Calculations on β-gallium(III) selenide [Cc] ((100)-plane biaxial strain: -1%) with PBE yield a volume of 25.8 Å³/atom. When unstrained Ga2Se3 (Cc) is measured, the volume is 24.56 Å³/atom (diffraction).